formula  symmetry  system  functional  remark  result  lab value
RuCo4Ni5  P3m1  -  AM05  -  net magnetic moment 0.90 μB/atom  -
Y3GaSe4S2  #1  +2.4% biaxial strain parallel to (001)  HSE06  -  theoretical smallest direct gap 2.567 eV  -
Zn4ScGaO7  #194  -  PBEsol  -  mean electron effective mass 0.26 m_e  -
NaCu2LaAs2  P-3m1  -  PET-OMAD-S (machine-learned potential)  -  formation energy -0.66 eV/atom  -
Co7Ni3  #12  -  MACE-MPA-0 (machine-learned potential)  -  lowest optical phonon at the zone centre (negative if imaginary) 126.4 cm⁻¹  -
Mg2CdZn4O7  #160  -  PBEsol  -  theoretical smallest direct gap 0.489 eV  -
CaSi4O4  #141  -  PBEsol  -  hole mass (harmonic mean over directions) 0.838 m_e  -
ordered Mo0.25W0.75S0.25Se1.75  #156  -  rev-vdW-DF2  -  formation energy -0.63 eV/atom  -
moganite (silicon dioxide)  -  -3% strain applied along the [100] axis  HSE06  -  theoretical smallest direct gap 8.046 eV  unstrained SiO2 (P42/mnm): optical gap 8.75 eV (single crystal, 290 K, optical absorption threshold)
Mn4TaNbO9  #158  -  r2SCAN  -  theoretical band gap 1.65 eV  -
TiPd2Ag4  #12  -1% strain applied along the [010] axis  r2SCAN  -  lattice constant a 9.602 Å; lattice constant b 3.689 Å; lattice constant c 6.501 Å; density 10.05 g/cm³; mean distance to the nearest neighbour 2.711 Å; shortest distance from Pd to its first shell of neighbours 2.642 Å  -
NpBr3  P63/m  +0.8% biaxial strain in the (0001) plane  r2SCAN  -  largest spin moment on one atom 3.977 μB; energy relative to the unstrained cell 0.272 meV/atom; mean in-plane stress, positive in tension 0.236 GPa  -
Pt7Ni4  #2  -2% biaxial strain parallel to (010)  MEAM (force field)  -  volume 13.4 Å³/atom  -
Sc2Ni6B  Fm-3m  +0.8% uniaxial strain along [110]  rMS-RPBEl  -  density of states within about 0.2 eV of the Fermi level 0.665 states/eV per atom  -
MgCu2SiSe4  #31  +4.5% biaxial strain in (010), no Poisson relaxation  HSE06  -  theoretical smallest direct gap 1.763 eV  -
BaGeBr6  #225  -  evGW0@r2SCAN  -  theoretical band gap 3.60 eV  -
SiN2  Pa-3  -1.2% uniaxial strain along [001]  PBEsol  -  volume 7.2 Å³/atom  -
Pt5Al6  #71  -  MS1  doubtful: it includes the strain energy of another functional's geometry  formation energy -1.04 eV/atom  -
MgIn2S3  #164  using the MgY2S3 cell parameters  r2SCAN  -  density of states within about 0.2 eV of the Fermi level 0.364 states/eV per atom; shear modulus (Hill average) 31.33 GPa; Young's modulus (Hill average) 83.10 GPa; elastic constant C11 119.2 GPa; elastic constant C12 52.25 GPa; elastic constant C13 63.50 GPa  -
Hg2Cd6S7Se  P3m1  -  r2SCAN  -  formation energy -0.64 eV/atom  -
Ti2CN  #12  -  OFR2  -  theoretical band gap 0.00 eV  -
Ga3AlNAs3  #160  -  HSE06  -  density of states within about 0.2 eV of the Fermi level 0.042 states/eV per atom  -
SrSnNb2O6  R3m  at 4 GPa  r2SCAN+rVV10  -  density of states within about 0.2 eV of the Fermi level 0.145 states/eV per atom  -
LiRhNiGa  #216  -  r2SCAN  -  density of states within about 0.2 eV of the Fermi level 0.342 states/eV per atom; mean Fermi velocity 6.061 10⁵ m/s; shear modulus (Hill average) 71.52 GPa; Young's modulus (Hill average) 186.1 GPa; elastic constant C11 223.6 GPa; elastic constant C12 122.0 GPa  -
ScRu2As2  #139  -  r2SCAN  -  formation energy -0.64 eV/atom  -
Ba2Ag2Pd2Sb3  #119  -  r2SCAN  -  formation energy -0.70 eV/atom  -
Pb3HgTe4  #1  -  r2SCAN  -  lattice constant a 7.999 Å; lattice constant b 9.090 Å; lattice constant c 9.192 Å; density 7.952 g/cm³; mean distance to the nearest neighbour 2.990 Å  -
ordered Hf0.5Zr0.5NiAuAl  #156  -  MS-PBEl  -  theoretical band gap 0.00 eV  -
Hf5C4O  #166  -3% strain applied along the [11-20] axis  PBEsol  -  density of states within about 0.2 eV of the Fermi level 0.275 states/eV per atom; energy relative to the unstrained cell 15.09 meV/atom; uniaxial stress, positive in tension -13.37 GPa  -
scheelite-type BaMoO4  I41/a  +3% uniaxial strain along [100]  PET-MAD-S 1.6 (machine-learned potential)  -  energy relative to the unstrained cell 2.293 meV/atom; uniaxial stress, positive in tension 1.497 GPa  -
ordered Hg0.5Cd0.5S0.5Te0.5  #160  -2% biaxial strain parallel to (0001)  PET-OMat-S (machine-learned potential)  -  lowest optical phonon at the zone centre (negative if imaginary) 20.21 cm⁻¹  -
HfCr3C2N2  #12  -  HISS  -  density of states within about 0.2 eV of the Fermi level 0.125 states/eV per atom  -